Simulation summary

Within derived from displacements and Berry phases for the dielectric response (r²SCAN+U), monoclinic MnSiO$_{3}$ (space group P2$_{1}$/c, #14) is found to have a lowest polar vibration of 128 cm⁻¹.

Within r²SCAN, hexagonal Zr$_{3}$C$_{2}$Cl$_{2}$ (space group P6$_{3}$/mmc, #194) (remark: only rough, in a semimetal) is found to have a ratio of the second-greatest to the greatest of the three principal plasma energies of 1.

Within r²SCAN+rVV10, rhombohedral GaInTeSe (space group R3m, #160) is found to have a volume of 30.0 Å³/atom.

Within r²SCAN, Lu5AlTeO12 (space group C2) (temperature: 300) is found to have a lattice thermal conductivity in its best direction at 300 K by the Boltzmann equation in r2SCAN of 10.23 W/(m K), a mean lattice thermal conductivity with one isotope of each element at 300 K by the Boltzmann equation in r2SCAN of 9.12 W/(m K), a share of the heat-carrying phonons' scattering that is by four-phonon collisions at 300 K by the Boltzmann equation in r2SCAN of 3.2 %, a free path beyond which half of the heat is carried at 300 K by the Boltzmann equation in r2SCAN of 85.4 nm, a lattice thermal conductivity along a at 300 K by the Boltzmann equation in r2SCAN of 8.25 W/(m K) and a lattice thermal conductivity along b at 300 K by the Boltzmann equation in r2SCAN of 10.23 W/(m K).

orthorhombic Ru$_{2}$GeTe (space group Pmc2$_{1}$, #26) was studied in r²SCAN+rVV10, where its formation energy equals -0.12 eV/atom.

Sn2AsTe (space group R-3m) was studied in PBEsol, where its density equals 6.82 g/cm³, its energy above competing phases equals 30 meV/atom and its states at Fermi level equals 0.58 per eV per atom.

Experimentally, MnTe (P63/mmc) has a cohesive energy of 585 kJ/mol (heats of formation). Experimentally, MnTe (hexagonal, P63/mmc) has a density of 6 g/cm³ (298 K). zincblende MnTe was studied in r²SCAN, where its density equals 4.83 g/cm³, its energy above competing phases equals 21 meV/atom and its cohesive energy equals 3.34 eV/atom.

tetragonal AlCd$_{2}$AgS$_{4}$ (space group I$\bar{4}$2m, #121) was studied in r²SCAN, where its calculated least direct gap equals 1.85 eV.

AgNbMo2Te6 (space group P63/mcm) was studied in r²SCAN+rVV10, where its volume equals 25.7 Å³/atom.

trigonal SnAlSr (space group P3m1, #156) was studied in r²SCAN, where its bulk modulus equals 43 GPa.

Within r²SCAN, tetragonal GaPt$_{2}$Pd$_{3}$I$_{2}$ (space group I$\bar{4}$m2, #119) is found to have a bulk modulus of 29 GPa.

Within r²SCAN+rVV10, cubic Ga$_{2}$Ir (space group Fm$\bar{3}$m, #225) is found to have a spin polarisation of the current, negative for the minority spin of 0.00 %, a root-mean-square Fermi velocity of 9.71 10⁵ m/s, a lowest plasma frequency of any direction of 7.74 eV, a resistivity times mean free path of 8.5 10⁻¹⁶ Ω m², a resistivity times mean free path, along the best axis of 8.5 10⁻¹⁶ Ω m² and a resistivity times mean free path, along the worst axis of 8.5 10⁻¹⁶ Ω m².

tetragonal Ce$_{2}$BaO$_{2}$Te$_{2}$ (space group I4/mmm, #139) was studied in r²SCAN, where its density equals 6.43 g/cm³, its energy above competing phases equals 55 meV/atom and its cohesive energy equals 5.73 eV/atom.

orthorhombic V$_{2}$LaB$_{6}$ (space group Immm, #71) (compare: mixture) was studied in BEEF-vdW against the same mixture relaxed again, where its energy in BEEF-vdW above the mixture of its competing phases equals 49 meV per atom.

Within HSE06, monoclinic BeB$_{6}$C (space group C2/m, #12) is found to have a calculated band gap of 1.36 eV.

monoclinic Fe$_{2}$Mn$_{5}$ (space group C2/c, #15) was studied in r²SCAN, where its calculated band gap equals 0.00 eV.

In7GaSe8 (space group P63mc) was studied in r²SCAN, where its density equals 5.17 g/cm³, its energy above competing phases equals 8 meV/atom and its cohesive energy equals 3.17 eV/atom.

A (0001) slab of trigonal Mo$_{2}$TiC$_{2}$ (space group P$\bar{3}$m1, #164) was studied in PBEsol, where its surface energy equals 2.96 J/m2.

rhombohedral Nb$_{2}$AlNa$_{3}$O$_{6}$ (space group R$\bar{3}$m, #166) was studied in r²SCAN, where its bulk modulus equals 158 GPa.

monoclinic Pt$_{2}$GeP$_{2}$S (space group P2$_{1}$, #4) (pair: Ge S) was studied in a learned potential, where its cost of the cheapest exchange of two atoms by a learned potential, in cells that it relaxed and DFT didn't equals 1.81 eV and its height of the lowest other order in the smallest cells, or in any if it lies clearly below the crystal, by a learned potential, in cells that it relaxed and DFT didn't equals -4 meV per atom.

In experiments on AlNaO2 (Pna21), the refractive index is 1.566 (at 589 nm). Within PBEsol, of the electrons alone, at long wavelengths, monoclinic AlNaO$_{2}$ (space group P2$_{1}$/c, #14) is found to have a refractive index of 1.635 and a birefringence of 0.026.

Within r²SCAN, TlTiS2 (space group P63/mmc) is found to have a spin polarisation of the current, negative for the minority spin of 0.00 %, a lowest plasma frequency of any direction of 1.61 eV, a highest plasma frequency of any direction of 4.98 eV, a resistivity times mean free path of 16.3 10⁻¹⁶ Ω m², a resistivity times mean free path, along the best axis of 11.6 10⁻¹⁶ Ω m² and a resistivity times mean free path, along the worst axis of 79.9 10⁻¹⁶ Ω m².

In experiments on WLaN3 (R3c), the band gap is 1.2 eV (powder). rhombohedral WLaN$_{3}$ (space group R3c, #161) was studied in HSE06, where its calculated band gap equals 2.03 eV.

Within the Boltzmann equation for a metal (on r²SCAN's electron-phonon coupling, with PBEsol's spin-orbit correction), HfTiAl5Si (space group Pmm2) (spin-orbit: if heavy) is found to have a phonon-limited resistivity at 300 K of 15.40 μΩ cm, a phonon-limited resistivity at 300 K along the best direction in r2SCAN, with any correction for spin-orbit coupling of 12.83 μΩ cm, a ratio of the highest to the lowest resistivity by direction in r2SCAN, with any correction for spin-orbit coupling of 1.75, a mean free path of electrons at 300 K in r2SCAN, with any correction for spin-orbit coupling of 18.0 nm, a Drude lifetime of the electrons at 300 K in r2SCAN, with any correction for spin-orbit coupling of 30.0 fs and a resistivity at 300 K of a square wire 8 nm wide in r2SCAN, with any correction for spin-orbit coupling of 43.8 μΩ cm.